Computed values

- RbGaCuAs2 [P-4m2]: DFT-LDA volume 25.0 Å³ per atom
- Hf2ZrAl [Pmm2], -1.6% biaxial strain in the (010) plane: GGA-PBE volume 20.8 Å³ per atom
- Ni3Au3Sn2 [R3m], at 20 GPa: GGA-PBEsol volume 14.1 Å³ per atom
- ZrSeO4 [P2/m], at 7.5 GPa: GGA-PBEsol volume 11.7 Å³ per atom
- antifluorite Rb2S [Fm-3m]: r2SCAN meta-GGA volume 38.9 Å³ per atom; vs observed: volume = 37.31 Å³/atom (diffraction)
- Pd6GeSi2 [P-62m], +0.5% uniaxial strain along [11-20]: GGA-PBEsol volume 14.2 Å³ per atom
- MnCo [P-6m2], -1.5% uniaxial strain along [0001]: DFT-LDA volume 9.7 Å³ per atom
- I-AuBr, +2% biaxial strain in the (110) plane: DFT-LDA (remark: doubtful: it relaxed to a cell whose proportions differ from the given one's by over 8%) volume 24.5 Å³ per atom; vs observed: unstrained AuBr (I41/amd): volume = 27.85 Å³/atom (diffraction)
- Pt3Zn3Al2 [R3m]: PET-OMAD-S (machine-learned potential) volume 15.7 Å³ per atom
- GaAs: PBE+D3(BJ) volume 22.9 Å³ per atom; vs observed: volume = 22.59 Å³/atom (diffraction)
- Zr2AlN MAX phase, +2% biaxial strain in the (0001) plane: GGA-PBE volume 16.9 Å³ per atom
- CuPt-ordered GaAlAs2, -1.5% uniaxial strain along [0001]: MACE-MPA-0 (machine-learned potential) volume 23.3 Å³ per atom
- LaYO3 [P3m1], +0.75% biaxial strain in the (10-10) plane: GGA-PBE volume 15.3 Å³ per atom
- Ga6AlP2As5 [Cm]: GFN1-xTB (tight binding) volume 23.2 Å³ per atom
- NaCaCrF6 [P-31c]: PBE+U volume 14.0 Å³ per atom
- cristobalite-type BPO4, +2.25% biaxial strain in the (001) plane: r2SCAN+D3(BJ) volume 10.6 Å³ per atom; vs observed: unstrained BPO4 (I-4): volume = 10.38 Å³/atom (diffraction)